formula	space group	system	functional	remark	result	measured
rhombohedral SnGe<sub>2</sub>Si<sub>2</sub>	R3m, #160	under 1 GPa	r2SCANh	-	calculated VBM–CBM gap 0.55 eV	-
diamond-cubic Ge	Fd-3m	-	rev-vdW-DF2	-	average volume per atom 23.9 Å3/atom	volume = 22.63 Å³/atom (diffraction)
MoSe<sub>2</sub>	-	two-dimensional crystal	LDA	-	EA 3.95 eV	-
tetragonal Mg<sub>2</sub>KRbF<sub>6</sub>	P4/mmm, #123	(001) biaxial strain, ε = -0.8%	HSE06@PBE	-	calculated minimum direct energy gap 9.847 eV	-
hexagonal SiGe	P6<sub>3</sub>/mmc, #194	-	LDA	-	heat of formation 0.35 eV per atom	-
tetragonal Al<sub>4</sub>NbTa<sub>3</sub>	I4/mmm, #139	-	SevenNet-l3i5 (machine-learned potential)	-	frequency of the lowest Γ-point optical mode (negative values denote imaginary frequencies) 82.87 cm-1	-
hexagonal WTaS<sub>4</sub>	P-6m2, #187	-	PBE+D3(BJ)	-	unit-cell parameter a 3.228 Å; lattice parameter c 12.03 Å; D<sub>calc</sub> 7.543 g/cm³; average nearest-neighbor distance 2.436 Å; shortest Ta nearest-neighbour distance 2.450 Å; maximum distance from Ta to its first-shell neighbors 2.450 Å	-
cubic ZrBaO<sub>3</sub>	-	(110) biaxial strain, ε = +2%	PBEsol	-	one-third of the trace of the high-frequency dielectric tensor 4.952; n<sub>∞</sub> (orientational average) 2.225	unstrained ZrBaO3 (Pm-3m): electronic permittivity = 4
trigonal AlIn<sub>2</sub>P<sub>3</sub>	P3m1, #156	-	GFN1-xTB (tight binding)	-	C<sub>44</sub> 24.43 GPa; ν<sub>VRH</sub> 0.323; Vickers hardness predicted by an empirical model 4.120 GPa; aggregate compressional wave velocity V<sub>P</sub> 5.155 km s⁻¹; polycrystalline shear wave velocity 2.635 km s⁻¹; Debye temperature Θ<sub>D</sub> from the average sound velocity 302.1 K	-
tetragonal CuLiO	I4/mmm, #139	-	PBEsol	doubtful	calculated VBM–CBM gap 1.23 eV	-
hexagonal GaS	-	(0001) biaxial strain, ε = +3%	PBE+D3(BJ)	-	frequency of the lowest Γ-point optical mode (negative values denote imaginary frequencies) 28.58 cm-1	-
orthorhombic In<sub>4</sub>P<sub>3</sub>As	Amm2, #38	-	GFN1-xTB (tight binding)	without LO-TO splitting	ω<sub>max</sub>(Γ) 331 cm-1	-